Calculated properties

Crystal  Space group  Case  measured  Method  Remark  Result
KMnMo2O8  C2/m  -  -  PBE+U  -  lattice constant a 9.966 Å; lattice constant b 5.758 Å; lattice constant c 7.355 Å; β of the conventional cell 92.40 °
In2GeHfO7  Cm  -  -  PBEsol  -  mean distance from the Hf site to its 4 nearest neighbours 1.966 Å
Sn4S2TeSe  Pm  -  -  HSEsol  -  computed band gap 0.83 eV
ordered LaAl1.5In0.5  Pmm2  +1% biaxial strain in the (001) plane  -  PBEsol  -  volume 24.7 Å³ per atom
CrTiNbN3  P3m1  -1% biaxial strain in the (0001) plane  -  PBE  -  lattice constant a 3.000 Å; lattice constant c 14.83 Å; density 6.745 g/cm³; mean distance to the nearest neighbour 2.108 Å; shortest distance from Cr to its first shell of neighbours 2.057 Å; longest distance from Cr to its first shell of neighbours 2.095 Å
K2NaAlF6  Fm-3m  +2% biaxial strain in the (111) plane, other dimensions held  -  PBEsol  -  mean distance to the nearest neighbour 2.084 Å; shortest distance from Na to its first shell of neighbours 2.287 Å; longest distance from Na to its first shell of neighbours 2.287 Å
CuMo  P4/mmm  -  -  PBE  -  density of states within about 0.2 eV of the Fermi level 0.726 states/eV per atom; mean Fermi velocity 5.510 10⁵ m/s; shear modulus (Hill average) 53.37 GPa; Young's modulus (Hill average) 146.8 GPa; elastic constant C11 344.9 GPa; elastic constant C12 118.7 GPa
CdAlInO4  R3m  on the lattice of InAlZnO4  -  SevenNet-l3i5 (machine-learned potential)  without LO-TO splitting  highest zone-center phonon frequency 787 cm⁻¹
Mg4Hf2SiGeN8  P1  -  -  PBEsol  -  volume 12.6 Å³ per atom
CuIn2O4  I4/mmm  -  a = 3.957, c = 12.08 Å (diffraction)  PBEsol  -  density 7.389 g/cm³; mean distance to the nearest neighbour 2.060 Å; lattice constant a 3.793 Å; lattice constant c 11.16 Å; mean distance from the In site to its 4 nearest neighbours 2.183 Å
Li3Ag3PAs  P3m1  -  -  PBE  -  density of states within about 0.2 eV of the Fermi level 0.041 states/eV per atom
SnVS2Se2  -  two-dimensional (2D) nanosheet  -  PBE  -  work function 5.66 eV